Simulation summary

Calculations on BeHgZnS3 (space group Imm2) with DFT-HSE06 (remark: without LO-TO splitting) yield a highest zone-center phonon of 546 cm⁻¹.
Calculations on Al₂AsIn₂PSb₂ (space group #5) with DD-RSH-CAM+SOC yield a computed smallest direct gap of 1.371 eV.
Calculations on Cu₂NiSi (space group #119) with DFT-r2SCAN yield an elastic Debye temperature of 382.2 K.
With PET-OMat-S (machine-learned potential), we obtain for AlGa₂PSb₂ (space group #156) a volume of 27 Å³ per atom.
With DFT-HSE06, we obtain for CoNi₅ (space group #189) (remark: doubtful: the run may have ended in a false, metastable or unconverged electronic or spin state) a density of states within about 0.2 eV of the Fermi level of 0.309 states/eV per atom, a spin polarisation near the Fermi level of -30.00 % and a largest spin moment on one atom of 2.294 μB.
With DFT (LDA), we obtain for CdMgSSe (space group #160) (+0.75% biaxial strain in the (0001) plane) an energy relative to the unstrained cell of 0.825 meV/atom and a mean in-plane stress, positive in tension of 0.732 GPa.
With MS0, we obtain for AgMg₂Sc₃ (space group #123) a density of states within about 0.2 eV of the Fermi level of 0.817 states/eV per atom.
Calculations on Cd₃Mg₂Se₆Zn (space group #21) with PET-OMAD-S (machine-learned potential) (remark: without LO-TO splitting) yield a highest zone-center phonon of 290 cm⁻¹.
Calculations on Nb₃Ta (space group #63) with vdW-DF-cx yield a density of states within about 0.2 eV of the Fermi level of 1.437 states/eV per atom.
With PET-OMat-S (machine-learned potential), we obtain for Pd₂TiZr₃ (space group #38) a shear modulus (Hill average) of 38.52 GPa, a Young's modulus (Hill average) of 104.3 GPa, a highest zone-centre vibration of the computed cell of 222.9 cm⁻¹, an energy of mixing from Zr2Pd and Ti2Pd in the I4/mmm structure of 21.45 meV/atom, a Poisson's ratio (Hill average) of 0.353 and a longitudinal speed of sound in a polycrystal of 4.696 km/s.
With DFT-PBEsol, we obtain for ZrSc7Bi4 (space group I-42m) (remark: without LO-TO splitting) a highest zone-center phonon of 265 cm⁻¹.
With DFT-PBEsol, we obtain for AgCo₂CuO₄ (space group #187) a density of 7.200 g/cm³, a mean distance to the nearest neighbour of 1.897 Å, a lattice constant a of 2.832 Å, a lattice constant c of 11.73 Å and a mean distance from the Co site to its 6 nearest neighbours of 1.894 Å.
With DFT-r2SCAN, we obtain for K₃Rb₃S₂Se₃Te (space group #146) a volume of 37 Å³ per atom.
With PET-OMAD-S (machine-learned potential), we obtain for Ni₆TaV (space group #65) (+1% uniaxial strain along [100]) (remark: without LO-TO splitting) a highest zone-center phonon of 276 cm⁻¹.
With DFT-PBEsol, we obtain for AgBaCu (space group #38) a volume of 26 Å³ per atom.
Calculations on 2H-gold (+1% uniaxial strain along [11-20]) with DFT-r2SCAN yield a density of states within about 0.2 eV of the Fermi level of 0.279 states/eV per atom and a mean Fermi velocity of 13.97 10⁵ m/s.
With BLYP, we obtain for VCr2 (space group I4/mmm) a computed band gap of 0.0 eV.
With DFT-r2SCAN, we obtain for Pb3Ge5 (space group Amm2) (+2.25% biaxial strain in the (010) plane, other dimensions held) (remark: without LO-TO splitting) a highest zone-center phonon of 220 cm⁻¹.
Calculations on AgSc₅Se₈ (space group #216) with PET-MAD-S 1.6 (machine-learned potential) yield a volume of 25 Å³ per atom.
With EAM (force field), we obtain for Pt5Ag (space group Cmmm) (remark: without LO-TO splitting) a highest zone-center phonon of 183 cm⁻¹.
When NiAl (Pm-3m) is measured, the bulk modulus is 158 GPa. Calculations on NiAl (space group Pmmn) with DFT-r2SCAN yield a bulk modulus of 170 GPa.
Calculations on S₃SeV₈ (space group #107) with r2SCAN+D3(BJ) yield a volume of 14 Å³ per atom.
With DFT-PBEsol, we obtain for CoPt₅ (space group #123) (remark: without LO-TO splitting) a highest zone-center phonon of 249 cm⁻¹.
Calculations on AlBGa₃P₅ (space group #160) with DFT-r2SCAN yield a computed band gap of 1.0 eV.
With DFT-HSE06, we obtain for Cu₂MgRh (space group #139) a volume of 14 Å³ per atom.
Experimentally, BaFeO3 (R3m) has a volume of 13.08 Å³/atom (293 K, diffraction). Calculations on cubic perovskite BaFeO₃ with PBEsol+U yield a volume of 12 Å³ per atom.
Calculations on HfP₄Zr₃ (space group #221) with PET-OMAD-S (machine-learned potential) (remark: without LO-TO splitting) yield a highest zone-center phonon of 355 cm⁻¹.
Calculations on C₆Nb₃Ta₂W (space group #156) with MACE-MPA-0 (machine-learned potential) yield a formation energy of -0.5 eV per atom.
Calculations on LuNaPo₂ (space group #166) (+0.8% uniaxial strain along [11-20]) with DFT-HSE06 yield a computed band gap of 1.7 eV.
Calculations on Ni3Ge (space group P63/mmc) (+2.4% uniaxial strain along [1-100]) with DFT (LDA) yield a volume of 11 Å³ per atom.
With BLYP, we obtain for CsGe₂H₆Na (space group #6) a mean electronic relative permittivity of 3.191 and a long-wavelength refractive index (mean over directions) of 1.786.
With Tersoff (force field), we obtain for wurtzite SiGe (space group P63mc) a volume of 21 Å³ per atom.